{"compound": "K2LuAlO4", "space_group": "P2/m", "method": "GGA-PBEsol", "lowest optical phonon at the zone centre (negative if imaginary) [cm⁻¹]": 96.35, "mean electronic relative permittivity": 3.599, "long-wavelength refractive index (mean over directions)": 1.897}
{"compound": "ZrS3 (zirconium trisulfide)", "space_group": "P21/m", "method": "rVV10", "remark": "without LO-TO splitting", "top optical phonon [cm⁻¹]": 497, "expt.": "highest zone-centre phonon = 529 cm⁻¹ (298 K, Ag mode, Raman)"}
{"compound": "ordered SrCo3Al1.5Ga0.5", "space_group": "P-6m2", "method": "PBEsol+DMFT", "largest lasting moment of a d shell in the paramagnet [μB]": 0.626, "largest instantaneous moment of a d shell [μB]": 1.459, "mass enhancement of the quasiparticles": 2.355}
{"compound": "GdScO2", "space_group": "R-3m", "system": "in the LuScO2 lattice", "method": "LDA+U", "largest spin moment on one atom [μB]": 6.856}
{"compound": "YCd2SbO6", "space_group": "R3", "method": "GGA-PBEsol", "volume [Å³ per atom]": 13}
{"compound": "W2TiMoSe8", "space_group": "P3m1", "method": "rVV10", "remark": "without LO-TO splitting", "top optical phonon [cm⁻¹]": 321}
{"compound": "Sc4S3O4", "space_group": "Amm2", "method": "optB88-vdW", "hole mass (harmonic mean over directions) [m_e]": 0.693}
{"compound": "Pb3SnS4", "space_group": "R-3m", "system": "at 6 GPa", "method": "GGA-PBEsol", "volume [Å³ per atom]": 23}
{"compound": "Ni2Si3", "space_group": "P63/mmc", "method": "r²SCAN", "density of states within about 0.2 eV of the Fermi level [states/eV per atom]": 0.266}
{"compound": "La3InS6", "space_group": "R3", "method": "HSE", "calculated smallest direct gap [eV]": 2.950}
{"compound": "BaSrZnSi", "space_group": "R3m", "method": "r²SCAN", "density of states within about 0.2 eV of the Fermi level [states/eV per atom]": 0.415, "mean Fermi velocity [10⁵ m/s]": 2.652}
{"compound": "MgRuPd2", "space_group": "P4/mmm", "method": "GGA-PBEsol", "volume [Å³ per atom]": 15}
{"compound": "B4 magnesium selenide", "method": "PET-OMat-S+D3(BJ) (machine-learned potential)", "volume [Å³ per atom]": 26}
{"compound": "PtPdTe4", "space_group": "P21/c", "method": "r2SCAN+rVV10", "lowest optical phonon at the zone centre (negative if imaginary) [cm⁻¹]": 59.47}
{"compound": "ordered SrSe1.5S1.5", "space_group": "P1", "method": "r2SCAN+D3(BJ)-ATM", "remark": "doubtful: it includes the strain energy of another functional's geometry", "energy of formation [eV per atom]": -1.2}
{"compound": "ordered Ta0.5Nb0.5P", "space_group": "Pmm2", "system": "biaxially strained by +0.75% in the (010) plane", "method": "PET-OMat-S (machine-learned potential)", "remark": "without LO-TO splitting", "top optical phonon [cm⁻¹]": 383}
{"compound": "La2Ni4AsPN2", "space_group": "Amm2", "method": "r2SCAN+rVV10", "density of states within about 0.4 eV of the Fermi level [states/eV per atom]": 0.638}
{"compound": "Rb2SbF5", "space_group": "Cmcm", "method": "r²SCAN", "volume [Å³ per atom]": 19}
{"compound": "Y2CuGa", "space_group": "Fm-3m", "method": "GGA-PBEsol", "lowest optical phonon at the zone centre (negative if imaginary) [cm⁻¹]": 76.20}
{"compound": "ZnSiN2 (zinc silicon nitride)", "space_group": "R3m", "system": "6 GPa", "method": "HSE", "calculated smallest direct gap [eV]": 2.187}
{"compound": "ordered Ca2Se0.5S2.5", "space_group": "Cm", "system": "in the Ba4SeS5 lattice", "method": "LDA", "remark": "doubtful: a control may not isolate what it is meant to, or may not be quite as described", "calculated band gap [eV]": 1.7}
{"compound": "NaDyS2", "space_group": "R-3m", "system": "biaxially strained by +2% in the (11-20) plane", "method": "MACE-MPA-0 (machine-learned potential)", "energy relative to the unstrained cell [meV/atom]": 4.955, "mean in-plane stress, positive in tension [GPa]": 1.672}
{"compound": "CaLa2AgAl3Ge2", "space_group": "Amm2", "method": "r2SCAN+SOC", "density of states within about 0.2 eV of the Fermi level [states/eV per atom]": 0.435}
{"compound": "MnP-type zirconium monotelluride", "method": "r²SCAN", "density [g/cm³]": 7.333, "mean distance to the nearest neighbour [Å]": 2.884, "lattice constant a [Å]": 7.434, "lattice constant b [Å]": 3.811, "lattice constant c [Å]": 6.997, "mean distance from the Zr site to its 8 nearest neighbours [Å]": 3.045, "expt.": "a = 7.391, b = 3.772, c = 6.943 Å (293 K, diffraction, on the paper's own axes)"}
{"compound": "Gd3GaO", "space_group": "Pm-3m", "system": "uniaxial strain ∥ [001]: -1.2%", "method": "HSE", "remark": "not the ground state", "volume [Å³ per atom]": 22}
{"compound": "TaPt5", "space_group": "C2/m", "system": "biaxially strained by +1.5% in the (001) plane", "method": "r²SCAN", "volume [Å³ per atom]": 16}
{"compound": "SnReS4", "space_group": "R3m", "method": "r2SCAN+rVV10", "density of states within about 0.2 eV of the Fermi level [states/eV per atom]": 0.344}
{"compound": "CaMnCr4Se8", "space_group": "F-43m", "system": "uniaxial strain ∥ [111]: +1%", "method": "HSE", "largest spin moment on one atom [μB]": 4.561, "energy relative to the unstrained cell [meV/atom]": 0.520, "uniaxial stress, positive in tension [GPa]": 0.729}
{"compound": "ordered Cd0.25Zn0.75S0.75Te0.25", "space_group": "P3m1", "system": "uniaxial [1-100] strain of +1.5%, laterally clamped", "method": "GGA-PBEsol", "remark": "without LO-TO splitting", "top optical phonon [cm⁻¹]": 326}
{"compound": "CuMg2GaS4", "space_group": "I-4", "method": "HSE", "calculated band gap [eV]": 3.0}
{"compound": "ordered PbSnS1.5Se0.5", "space_group": "Cm", "method": "HSE", "volume [Å³ per atom]": 27}
{"compound": "rutile tin dioxide", "system": "applied [100]–[001] shear of +1.5%", "method": "PBEsol on HSE06 bands with spin–orbit coupling", "electron mobility at 300 K (mean over directions) [cm²/(V s)]": 375.4, "expt.": "SnO2 (rutile, P42/mnm): electron mobility = 240 cm²/(V s) (highest reported, undoped)"}